DFT results

tetragonal CuO (No. 131) was studied in LDA, where its V/N equals 10 A^3/atom. Measurements on CuO (C2/c) find a volume of 10.13 Å³/atom (diffraction).
monoclinic V₃IrO₈ (No. 10) was studied in LDA, where its V/N equals 10 A^3/atom.
Within rev-vdW-DF2, 1T-HfS₂ (No. 164) is found to have a V/N of 21 A^3/atom.
PbZrSn2O8 (Cmm2) was studied in GGA-PBEsol, where its V/N equals 13 A^3/atom.
MgFe2O3 (I4/mmm) was studied in PET-OMat-S (machine-learned potential), where its V/N equals 10 A^3/atom.
Within GGA-PBE, NiFe (R-3m) is found to have a V/N of 11 A^3/atom. When NiFe (P4/mmm) is measured, the volume is 11.49 Å³/atom (diffraction).
Within MACE-MPA-0 (machine-learned potential), orthorhombic Cs₂Se₃ (No. 36) is found to have a V/N of 41 A^3/atom. In experiments on Cs2Se3 (Cmc21), the volume is 37.86 Å³/atom (diffraction).
Within GGA-PBE, orthorhombic ordered In₀.₅Ga₀.₅As₀.₃₇₅P₀.₆₂₅ (No. 38) is found to have a V/N of 25 A^3/atom.